## Sc3GaN4 (P-43m)
PBE results
E_form: -1.2 eV per atom

## Sc2ZnPb (P4/mmm), +3% uniaxial strain along [100]
PET-OMat-S (machine-learned potential) results
remark: without LO-TO splitting
ω_max(Γ): 215 cm^-1

## ilmenite-type MgSnO3 (R-3)
PBE results
remark: doubtful
optical anisotropy Δn (ne − no): -0.097

## KCaI3 (P4/mbm)
r²SCAN results
remark: doubtful
hole effective mass mh* harmonically averaged over directions: 0.860 m_e

## SnSi2O6 (C2), -0.8% biaxial strain in the (001) plane
PET-MAD-S 1.6 (machine-learned potential) results
volume: 14 Å3/atom

## PdRb2C2 (P-3m1), on the lattice of K2PdC2
r²SCAN results
remark: doubtful
hole effective mass mh* harmonically averaged over directions: 0.590 m_e

## YInN2 (P4/nmm), +0.75% biaxial strain in the (001) plane
PBE results
theoretical band gap Eg: 0.7 eV

## cubic perovskite NbSrO3 (Pm-3m)
optB86b-vdW results
remark: doubtful
mean density of states in a window of roughly ±0.2 eV centred on EF: 0.252 states/eV per atom

## YGa2 (P6/mmm)
PBEsol results
a-axis length: 4.161 Å
c: 4.038 Å
density: 6.263 g/cm³
average nearest-neighbor distance: 2.648 Å
experiment: a = 4.2, c = 4.1 Å

## zinc-blende silicon carbide, +2% uniaxial strain along [110]
PBEsol results
static relative permittivity: 10
experiment: unstrained SiC (3C, F-43m): static permittivity = 9.7 (300 K)

## ω-niobium
PET-MAD-S 1.6 (machine-learned potential) results
lowest optical phonon frequency at Γ (imaginary shown as negative): -148.9 cm^-1

## Ni4CoSi10 (I4/mmm), -0.5% biaxial strain in the (001) plane
GFN1-xTB (tight binding) results
volume: 15 Å3/atom

## PdCoF4 (Cmmm), +1% biaxial strain in the (001) plane
PBE results
a-axis length: 7.052 Å
lattice constant b: 7.101 Å
c: 3.185 Å
density: 5.026 g/cm³
average nearest-neighbor distance: 2.043 Å
shortest F–X distance (X in the first shell): 1.973 Å

## Pd5CoBr2, sheet, on the lattice of CoPd5I2
HSE06 results
maximum atom-resolved spin moment: 2.585 Bohr magnetons

## Ni3Mg2P (R-3m), +1% uniaxial strain along [0001]
MACE-MPA-0 (machine-learned potential) results
energy relative to the unstrained structure: 0.888 meV per atom
uniaxial stress (+ tensile, − compressive): 2.187 GPa

## NbP (F-43m)
PET-MAD-S 1.6 (machine-learned potential) results
E_form: -0.2 eV per atom

## ZnCdEuP2 (P3m1), -1.5% biaxial strain in the (11-20) plane
PW91 results
maximum atom-resolved spin moment: 6.722 Bohr magnetons

## Ni3Pt2Fe (P4/mmm), +2% biaxial strain in the (001) plane
PBEsol results
theoretical band gap Eg: 0.0 eV

## BiNbLi2O6 (R-3)
GW (G0W0@PBE) results
theoretical lowest direct bandgap: 2.503 eV

## FeMoP (Pnma)
PET-OMAD-S (machine-learned potential) results
volume: 12 Å3/atom

## 2H-tungsten diselenide, +1% biaxial strain in the (0001) plane, other dimensions held
GLLB-SC results
theoretical lowest direct bandgap: 1.793 eV
experiment: unstrained WSe2 (2H, P63/mmc): smallest direct gap = 1.71 eV (77 K, A exciton transition energy, exciton binding not added)

## Na2TeCl3Br3 (R3m)
PBE results
E_form: -1.1 eV per atom

## Cd3Sn2MgO6 (P4mm)
rVV10 results
volume: 17 Å3/atom

## SnBaSO6 (F-43m)
MACE-MPA-0 (machine-learned potential) results
remark: without LO-TO splitting
ω_max(Γ): 627 cm^-1